We ran HISS on Li3CoO4 in Cmmm (remark: not the ground state) and found that its volume per atom is 7.8 Å³/atom.
We ran TASK on chalcostibite CuSbS2 (-2.4% uniaxial strain along [010], other dimensions held) and found that its calculated smallest direct gap is 1.601 eV. As measured, unstrained CuSbS2 (Pnma) has a smallest direct gap of 1.6 eV (300 K, optical absorption).
When HfRhSi2 in Pmn21 is calculated with r2SCAN, the ρ(300 K) is 67.0 micro-ohm cm.
When In2TeS in Pmn21 is calculated with LDA, the polycrystalline shear wave velocity is 1.759 km s⁻¹ and the Debye temperature from elastic constants is 194.4 K.
When Li3CuCl4 in I-42m is calculated with r2SCAN, the εs is 4.8.
We ran PBEsol+DMFT on In2MnZnF6 in Fm-3m (-2% biaxial strain in the (110) plane) and found that its largest lasting magnetic moment of any d shell in the paramagnetic regime is 4.909 μB and its maximum instantaneous local moment of a d shell is 4.918 μB.
We ran vdW-DF3-opt1 on KNa3C4N4 in Fmm2 and found that its volume per atom is 16.8 Å³/atom.
We ran r2SCAN on Ag2FeVS4 in Amm2 (on the lattice of Ag2FeSnS4) and found that its largest local spin magnetic moment μ_spin is 3.662 μB.
When CrFeCoSi in F-43m is calculated with RPA@PBEsol (remark: doubtful: it includes the strain energy of another functional's geometry), the formation energy from the elements is -0.18 eV/atom.
When HfGaSi in Imma is calculated with PET-OMat-S (machine-learned potential) (remark: without LO-TO splitting), the top zone-centre optical mode is 362 1/cm.
We ran rVV10 on W3Te5O in Cm and found that its incompressibility is 40 GPa.
When SrNiP in P-6m2 is calculated with AM05, the formation energy from the elements is -0.85 eV/atom.
We ran r2SCAN on InBr in Cmcm and found that its wavenumber of the lowest-lying optical phonon at the Brillouin zone centre (negative if imaginary) is 19.13 1/cm.
When InAl3P4 in P3m1 is calculated with PBEsol, the calculated smallest direct gap is 1.646 eV.
When NbZn2Ga in P4/mmm is calculated with r2SCAN, the a is 3.878 Å, the cell length c is 3.982 Å, the ρ is 8.136 g/cm^3, the nearest-neighbor distance averaged over all atoms is 2.742 Å, the shortest Ga–neighbor distance in the first coordination shell is 2.742 Å and the distance from Ga to its farthest first-shell neighbor is 2.779 Å.
When Sr2AlAsO6 in Fm-3m (+1% uniaxial strain along [111]) is calculated with r2SCAN, the energy relative to the unstrained structure is 1.303 meV atom⁻¹ and the uniaxial stress (+ tensile, − compressive) is 3.868 GPa.
When GaGe in Cmc21 is calculated with LDA, the electronic DOS in a window of about ±0.2 eV centered on the Fermi energy is 0.166 states/eV per atom and the mean magnitude of the group velocity on the Fermi surface is 10.46 10⁵ m/s.
We ran r2SCAN on InB3N4 in Pm and found that its formation energy from the elements is -0.57 eV/atom.
When W2Rh3Zn in P4/mmm is calculated with MS2, the volume per atom is 13.9 Å³/atom.
We ran r2SCAN on Zn2SnSe4 in I-4 and found that its formation energy from the elements is -0.65 eV/atom.
We ran LDA on BSi2As in I-42d and found that its volume per atom is 15.8 Å³/atom.
We ran PBEsol on Sr2HfSe4 in I4/mmm and found that its volume per atom is 28.6 Å³/atom.
When Hf2SnS2Se4 in P3m1 (+1% uniaxial strain along [11-20]) is calculated with DD-r2SCANH+SOC, the calculated smallest direct gap is 2.117 eV.
We ran PET-OMAD-S (machine-learned potential) on Cd2HgSe3 in P3m1 and found that its Tr(κL)/3 at 300 K is 1.529 W/m-K, its lattice thermal conductivity perpendicular to the c axis at 300 K is 1.718 W/m-K, its c-axis lattice thermal conductivity at 300 K is 1.150 W/m-K and its directionally averaged lattice thermal conductivity at 300 K without isotope scattering is 1.541 W/m-K.
When PdAg3Zn4 in P4/mmm is calculated with HSE06, the electronic DOS in a window of about ±0.2 eV centered on the Fermi energy is 0.245 states/eV per atom.
When HfZrTaCu in I4/mmm is calculated with r2SCAN+SOC (remark: doubtful: the cell and its end members may not have kept one structure), the formation energy referenced to the P4/mmm phases of HfZr2Cu and HfTa2Cu is 36.30 meV atom⁻¹.
When ScAlN2 in P3m1 (-2.4% biaxial strain in the (0001) plane) is calculated with PET-OMAD-S (machine-learned potential), the Tr(κL)/3 at 300 K is 68.46 W/m-K, the lattice thermal conductivity perpendicular to the c axis at 300 K is 83.47 W/m-K, the c-axis lattice thermal conductivity at 300 K is 38.43 W/m-K and the directionally averaged lattice thermal conductivity at 300 K without isotope scattering is 68.50 W/m-K.
We ran PET-OMat-S (machine-learned potential) on HfCuAl2 in P4/mmm (remark: without LO-TO splitting) and found that its top zone-centre optical mode is 331 1/cm.
When Y2AsTe in R-3m is calculated with HSE06, the formation energy from the elements is -1.76 eV/atom.
When NbPdPt in I4mm is calculated with r2SCAN, the formation energy from the elements is -0.61 eV/atom.
We ran r2SCAN on InAl3N3As in Pm and found that its calculated VBM–CBM gap is 0.00 eV.
We ran LAK on T2-MgAl2C2 in P-3m1 and found that its volume per atom is 11.3 Å³/atom. In experiments on it, the volume is 11.49 Å³/atom (298 K, diffraction).